Simulation summary

Task: estimate the SevenNet-0 (machine-learned potential) result for tetragonal MoTaW6 (P4/mmm) (remark: without LO-TO splitting).
Answer: highest-frequency Γ mode without LO–TO splitting 161 cm-1

Q: What does PET-OMAD-S (machine-learned potential) give for cubic gallium antimonide (ε_biax = -1.6% in the (001) plane)?
A: The E_strain is 3.337 meV per atom and the mean in-plane stress (negative in compression) is -1.194 GPa.

Q: What does DFT-PBEsol give for ZnHg3S2Se2 (Fmm2)?
A: The bulk modulus B_0 is 59 GPa.

Task: estimate the WC result for rhombohedral B6CaO12Sr2 (R-3) (lattice fixed to that of Ba2CaB6O12).
Answer: effective mass of electrons 0.56 mₑ

Q: What does r2SCAN-L give for Zn2InSn2 (I4/mmm)?
A: The volume is 24.2 Å³ per atom.

Task: estimate the DFT-HSE06 result for tetragonal Al4Ni3Ru (P4/mmm).
Answer: volume 12.1 Å³ per atom

Task: estimate the DFT-HSE06 result for rhombohedral CaGeO8Se2 (R-3m) (lattice fixed to that of CaGeS2O8).
Answer: theoretical minimum direct band gap 4.283 eV

Q: What does DFT-r2SCAN give for cubic AgF6TlV (F-43m)?
A: The volume is 17.1 Å³ per atom.

Q: What does DFT-r2SCAN give for ZnGaAlS4 (I-4) (+2.4% biaxial strain in the (001) plane)?
A: The theoretical minimum direct band gap is 3.355 eV.

Q: What does r2SCAN+D3(BJ) give for trigonal Ga2In4SSe5 (P3m1)?
A: The directional harmonic mean hole mass ⟨1/m_h*⟩⁻¹ is 0.262 mₑ.

Task: estimate the DFT-r2SCAN result for orthorhombic In2MgN4Sn (Pmm2).
Answer: ΔH_f -0.16 eV/atom

Task: estimate the DFT-r2SCAN result for MgHfO3 (R-3) (remark: doubtful).
Answer: directional harmonic mean hole mass ⟨1/m_h*⟩⁻¹ 2.145 mₑ

Q: What does DFT (LDA) give for tetragonal HfNbZn6 (P4/mmm) (remark: doubtful: it includes the strain energy of another functional's geometry)?
A: The ΔH_f is -0.19 eV/atom.

Task: estimate the DFT (LDA) result for Fe2Ni9As (P4/mmm).
Answer: average DOS within approximately ±0.4 eV of the Fermi level 0.930 states/eV per atom, DOS spin polarization near E_F -43.88 % and maximum site-projected spin moment 2.863 Bohr magnetons

Task: estimate the DFT-PBEsol result for BaMgBi2 (I4/mmm).
Answer: theoretical electronic band gap 0.00 eV

Q: What does vdW-DF-cx give for tetragonal FeB (iron monoboride) (I41/amd) (10 GPa)?
A: The average DOS within approximately ±0.2 eV of the Fermi level is 0.707 states/eV per atom, the DOS spin polarization near E_F is -65.81 % and the maximum site-projected spin moment is 1.351 Bohr magnetons.
Experimentally, FeB (Pnma) at ambient pressure has an ordered moment of 1.1 μB (for Fe, 4 K, magnetisation).

Task: estimate the mBJ result for GeHfO3 (Pm-3m).
Answer: median optical transition energy E_med 5.545 eV

Task: estimate the DFT-r2SCAN result for rhombohedral Cd3Hg2SSe4 (R3m).
Answer: ΔH_f -0.55 eV/atom

Task: estimate the DFT-r2SCAN result for tetragonal IrPd (I41/amd).
Answer: stiffness matrix element C13 218.7 GPa, stiffness matrix element C33 423.9 GPa, stiffness matrix element C44 145.4 GPa, ν_H 0.310, polycrystalline longitudinal sound velocity 5.096 km/s and transverse sound velocity v_t of the polycrystalline aggregate 2.673 km/s

Q: What does HSE12 give for orthorhombic Ag4MgTi (Cmmm) (+0.75% uniaxial deformation along [100])?
A: The volume is 17.3 Å³ per atom.

Task: estimate the PET-OMat-S+D3(BJ) (machine-learned potential) result for In3Al2P3As2 (R3m) (-1.2% biaxial strain in the (0001) plane).
Answer: E_strain 3.191 meV per atom and mean in-plane stress (negative in compression) -1.757 GPa

Task: estimate the PET-OMat-S (machine-learned potential) result for CoNiIn6 (P4/mmm).
Answer: frequency of the lowest Γ-point optical mode (negative values denote imaginary frequencies) -28.70 cm-1

Q: What does DFT-HSE06 give for cubic PtSSb (P213)?
A: The volume is 19.9 Å³ per atom.

Q: What does HSE06@PBE give for a sheet of GeSb2Te4 (-2% uniaxial strain along a shortest lattice vector)?
A: The theoretical minimum direct band gap is 0.700 eV.